Task: estimate the r2SCAN+rVV10 result for Ba2La12PdTe13 (R-3) (remark: the magnetic order is undecided).
Answer: largest atomic moment 0.06 μB, magnetisation 0.01 T and size of the spin polarisation at Fermi level 7 %

Q: What does DFT-r2SCAN give for Co3Zn4 (I4/mmm, tetragonal)?
A: The largest atomic moment is 1.82 μB, the magnetisation is 0.67 T, the size of the spin polarisation at Fermi level is 30 % and the lead of parallel spins over the best other order is 20 meV per magnetic atom.

Task: estimate the DFT-r2SCAN result for gadolinium pyrosilicate (Pnma, orthorhombic) (remark: the magnetic order is undecided).
Answer: largest atomic moment 6.86 μB, magnetisation 0.00 T and lead of parallel spins over the best other order 0.0 meV per magnetic atom

Q: What does DFT-r2SCAN give for Co4BeGeB2 (I4/mcm, tetragonal) (remark: the magnetic order is undecided)?
A: The largest atomic moment is 0.60 μB, the magnetisation is 0.00 T, the size of the spin polarisation at Fermi level is 0.00 % and the lead of parallel spins over the best other order is -29 meV per magnetic atom.

Q: What does DFT-r2SCAN give for Fe5Pt3 (P4/mmm, tetragonal)?
A: The largest atomic moment is 3.11 μB, the magnetisation is 1.66 T, the size of the spin polarisation at Fermi level is 50 % and the lead of parallel spins over the best other order is 4.4 meV per magnetic atom.

Q: What does DFT-r2SCAN give for VFeSn (F-43m, cubic)?
A: The largest atomic moment is 2.57 μB, the magnetisation is 0.17 T and the size of the spin polarisation at Fermi level is 51 %.

Q: What does DFT-r2SCAN give for BaSc2O (P-4m2)?
A: The largest atomic moment is 0.05 μB, the magnetisation is 0.00 T, the size of the spin polarisation at Fermi level is 0.00 % and the lead of parallel spins over the best other order is -115 meV per magnetic atom.

Q: What does r2SCAN+rVV10 give for RbTcO3 (Pm-3m, cubic)?
A: The largest atomic moment is 0.72 μB, the magnetisation is 0.00 T, the size of the spin polarisation at Fermi level is 0.00 % and the lead of parallel spins over the best other order is -34 meV per magnetic atom.

Q: What does DFT-r2SCAN give for Ag4GaTa3O12 (P21/m)?
A: The largest atomic moment is 0.40 μB, the magnetisation is 0.10 T, the size of the spin polarisation at Fermi level is 100 % and the lead of parallel spins over the best other order is 5 meV per magnetic atom.

Task: estimate the r2SCANh result for Cu8Cd7PdAl8S24 (P1, triclinic).
Answer: largest atomic moment 0.77 μB and magnetisation 0.02 T

Task: estimate the r2SCAN+U result for Li2Al2VO5 (C2/m, monoclinic).
Answer: largest atomic moment 2.11 μB, magnetisation 0.00 T and lead of parallel spins over the best other order -402 meV per magnetic atom

Task: estimate the DFT-r2SCAN result for Co3IrGe6Te2 (P1, triclinic) (remark: the magnetic order is undecided).
Answer: largest atomic moment 0.75 μB, magnetisation 0.06 T and size of the spin polarisation at Fermi level 43 %

Q: What does r2SCANh give for CuPdVO6 (P-42_1m, tetragonal)?
A: The largest atomic moment is 1.03 μB, the magnetisation is 0.00 T and the lead of parallel spins over the best other order is -52 meV per magnetic atom.

Q: What does DFT-r2SCAN give for EuGa14SiAs16 (I-42m, tetragonal) (remark: the magnetic order is undecided)?
A: The largest atomic moment is 6.73 μB, the magnetisation is 0.11 T and the lead of parallel spins over the best other order is 0.0 meV per magnetic atom.

Q: What does r2SCAN+U give for Ca7Cu8NiO16 (Pmm2, orthorhombic)?
A: The largest atomic moment is 1.69 μB, the magnetisation is 0.06 T and the lead of parallel spins over the best other order is 1 meV per magnetic atom.

Q: What does r2SCAN+rVV10 give for Li3GdN2 (Ia-3, cubic)?
A: The largest atomic moment is 6.86 μB, the magnetisation is 0.00 T and the lead of parallel spins over the best other order is -1 meV per magnetic atom.

Task: estimate the DFT-r2SCAN result for Hf7Ti2Hg6 (P-3c1, trigonal) (remark: the magnetic order is undecided).
Answer: largest atomic moment 0.43 μB, magnetisation 0.00 T, size of the spin polarisation at Fermi level 0.00 % and lead of parallel spins over the best other order -2 meV per magnetic atom

Task: estimate the DFT-r2SCAN result for FeCo6Ge3 (P2_1/m, monoclinic).
Answer: largest atomic moment 3.14 μB, magnetisation 1.16 T, size of the spin polarisation at Fermi level 12 % and lead of parallel spins over the best other order 41 meV per magnetic atom

Task: estimate the DFT-r2SCAN result for Heusler Ni2FeAl.
Answer: largest atomic moment 3.09 μB, magnetisation 0.94 T, size of the spin polarisation at Fermi level 63 % and lead of parallel spins over the best other order 16 meV per magnetic atom

Q: What does DFT-r2SCAN give for Fe4CoAs4 (I4/m)?
A: The largest atomic moment is 2.55 μB, the magnetisation is 1.01 T, the size of the spin polarisation at Fermi level is 28 % and the lead of parallel spins over the best other order is 11 meV per magnetic atom.

Task: estimate the DFT-r2SCAN result for Fe2Pt3Al (C2/m, monoclinic).
Answer: largest atomic moment 3.23 μB, magnetisation 0.96 T, size of the spin polarisation at Fermi level 38 % and lead of parallel spins over the best other order 39 meV per magnetic atom

Q: What does DFT-r2SCAN give for Ti2Si2Se (P4/nmm, tetragonal) (remark: the magnetic order is undecided)?
A: The largest atomic moment is 0.32 μB, the magnetisation is 0.00 T, the size of the spin polarisation at Fermi level is 0.00 % and the lead of parallel spins over the best other order is -4 meV per magnetic atom.

Q: What does DFT-r2SCAN give for AgPd7O12 (P2/m, monoclinic) (remark: the magnetic order is undecided)?
A: The largest atomic moment is 0.19 μB, the magnetisation is 0.03 T, the size of the spin polarisation at Fermi level is 23 % and the lead of parallel spins over the best other order is 0.0 meV per magnetic atom.

Task: estimate the DFT-r2SCAN result for Lu3SiC (Cmcm) (remark: the magnetic order is undecided).
Answer: largest atomic moment 0.11 μB, magnetisation 0.13 T and size of the spin polarisation at Fermi level 24 %

Q: What does DFT-r2SCAN give for Hf5Au4 (I4/mmm, tetragonal) (remark: the magnetic order is undecided)?
A: The largest atomic moment is 0.30 μB, the magnetisation is 0.00 T, the size of the spin polarisation at Fermi level is 0.00 % and the lead of parallel spins over the best other order is -2 meV per magnetic atom.

Task: estimate the DFT-r2SCAN result for LaUO4 (I4_1/amd, tetragonal).
Answer: largest atomic moment 0.97 μB, magnetisation 0.14 T and lead of parallel spins over the best other order 5 meV per magnetic atom

Task: estimate the DFT-r2SCAN result for Co3Pt4 (R-3m, rhombohedral).
Answer: largest atomic moment 2.14 μB, magnetisation 0.00 T, size of the spin polarisation at Fermi level 0.00 % and lead of parallel spins over the best other order -7 meV per magnetic atom

Q: What does DFT-r2SCAN give for Sr2GaRuO6 (I4/m, tetragonal)?
A: The largest atomic moment is 1.53 μB, the magnetisation is 0.00 T and the lead of parallel spins over the best other order is -51 meV per magnetic atom.

Q: What does r2SCAN+rVV10 give for BC35N2 (Cm, monoclinic)?
A: The largest atomic moment is 0.10 μB, the magnetisation is 0.01 T, the size of the spin polarisation at Fermi level is 21 % and the lead of parallel spins over the best other order is 33 meV per magnetic atom.

Task: estimate the DFT-r2SCAN result for La3ThNi4 (P3m1).
Answer: largest atomic moment 0.13 μB, magnetisation 0.01 T, size of the spin polarisation at Fermi level 16 % and lead of parallel spins over the best other order 7 meV per magnetic atom

Task: estimate the DFT-r2SCAN result for SrCoAs (P2_13, cubic).
Answer: largest atomic moment 1.75 μB, magnetisation 0.00 T and lead of parallel spins over the best other order -10 meV per magnetic atom

Task: estimate the DFT-r2SCAN result for MAB phase Mn2AlB2 (Cmmm).
Answer: largest atomic moment 2.39 μB, magnetisation 0.00 T, size of the spin polarisation at Fermi level 0.00 % and lead of parallel spins over the best other order -126 meV per magnetic atom
Measurements on Mn2AlB2 (Cmmm) find an ordered moment of 0.71 μB (for Mn, at 1.6 K, by neutron diffraction).